Benchmark for Pb4Ga4GeS12 (P-421c)

Density. Calculations give 5.036 g/cm³ with DFT-HSE06 and 5.12 g/cm³ with DFT-r2SCAN. In the lab it is 5.281 g/cm³ (tetragonal, calculated from X-ray cell).

Band gap. Calculations give 2.36 eV with OFR2, 2.61 eV with r²SCAN+D3, 2.13 eV with DFT-PBEsol, 2.94 eV with LAK, 2.68 eV with DFT-r2SCAN, 3.88 eV with PBE0, 2.30 eV with revTPSS, 2.33 eV with DFT-PBE, 7.69 eV with LC-ωPBE, on the r²SCAN structure, 2.03 eV with DFT (LDA), 2.52 eV with revPBE, 2.57 eV with RPBE, 2.18 eV with optB88-vdW and 3.03 eV with mBJ, on the r²SCAN structure. In the lab it is 2.28 eV (optical absorption edge) and 2.35 eV (optical spectrum).

Lattice constant a. Calculations give 12.95 Å with DFT-PBE, 12.76 Å with r²SCAN0, 12.51 Å with DFT (LDA), 12.8 Å with DFT-r2SCAN, 13.12 Å with B3LYP, 12.83 Å with optB88-vdW, 12.76 Å with MS2, 13.25 Å with RPBE, 12.84 Å with PBE0, 12.75 Å with optB86b-vdW, 12.84 Å with DFT-HSE06, 12.67 Å with DFT-PBEsol, 12.79 Å with AM05 and 12.78 Å with rev-vdW-DF2. Experiment gives 12.673 Å (293 K, diffraction) and 12.673 Å (tetragonal).

Volume. Calculations give 22.64 Å³/atom with revPBE+D3, 24.57 Å³/atom with DFT-HSE06, 22.06 Å³/atom with DFT (LDA), 23.52 Å³/atom with optB86b-vdW, 26.61 Å³/atom with B3LYP, 23.38 Å³/atom with r²SCAN+rVV10, 25.47 Å³/atom with LAK, 23.4 Å³/atom with r²SCAN+D3, 23.01 Å³/atom with DFT-PBEsol, 23.2 Å³/atom with HSEsol, 24.53 Å³/atom with PBE0, 24.15 Å³/atom with DFT-r2SCAN, 24.19 Å³/atom with r²SCANh and 25.07 Å³/atom with DFT-PBE. In the lab it is 23.43 Å³/atom (293 K, diffraction).

Lattice constant c. Calculations give 5.919 Å with DFT (LDA), 5.993 Å with revPBE+D3, 6.023 Å with DFT-PBEsol, 6.183 Å with r²SCAN-L, 6.59 Å with BLYP, 6.027 Å with vdW-DF-cx, 6.11 Å with r²SCAN+rVV10, 6.204 Å with DFT-r2SCAN, 6.26 Å with DFT-HSE06, 6.281 Å with DFT-PBE, 6.077 Å with optB86b-vdW, 6.391 Å with vdW-DF2, 6.141 Å with rVV10 and 6.254 Å with PBE0. Measurements give 6.128 Å (tetragonal) and 6.128 Å (293 K, diffraction).